Q: What does DFT (r2SCAN) give for HfNb₈B₁₂ (Immm)?
A: The formation enthalpy is -0.87 eV atom⁻¹.

Task: estimate the DFT (r2SCAN) result for La2TeO6 (P21/c).
Answer: computed band gap Eg 4.23 eV
In the lab, La2TeO6 (P212121) shows an optical gap of 4.3 eV (roughly, at an unstated temperature, from a diffuse-reflectance Tauc plot, on a powder).

Q: What does r2SCAN+rVV10 give for Sr₃Se₂S (P3̄m1)?
A: The avg. Bader charge (Sr) is 1.51 e, the avg. Bader charge (Se) is -1.50 e and the avg. Bader charge (S) is -1.53 e.

Task: estimate the DFT (r2SCAN) result for CaRhSn (P4/nmm).
Answer: formation enthalpy -0.73 eV atom⁻¹